Calculated properties

formula & symmetry & system & experimental value & theory & theoretical band gap [eV] \\
\hline
MgHfZnGa & Pmmm & on the lattice of MgTiZnGa & - & WC & 0.00 \\
InSbSeTe2 & C2/m & +3% uniaxial strain along [010], other dimensions held & - & r²SCAN+D3(BJ) & 0.24 \\
orthorhombic As1 H2 Rb1 & Imm2, No. 44 & - & - & PBEsol+SOC & 1.42 \\
tetragonal Fe2 Nb1 Zr1 & P4/mmm, No. 123 & - & - & DFT (LDA) & 0.00 \\
tetragonal Sn1 Ti2 & I4/mmm, No. 139 & - & - & rSCAN & 0.00 \\
trigonal Al2 As3 In4 Sb3 & P3m1, No. 156 & using the In$_4$Al$_2$P$_3$Sb$_3$ cell parameters & - & HISS & 0.70 \\
InGa3S2Se4 & Cm & - & - & hybrid DFT (HSE06) & 2.45 \\
tetragonal Ag1 Ga2 Li1 Se4 & I$\bar{4}$, No. 82 & - & Li0.5Ag0.5GaSe2 (alloy, I-42d): band gap = 2.2 eV & DD-RSH-CAM & 2.78 \\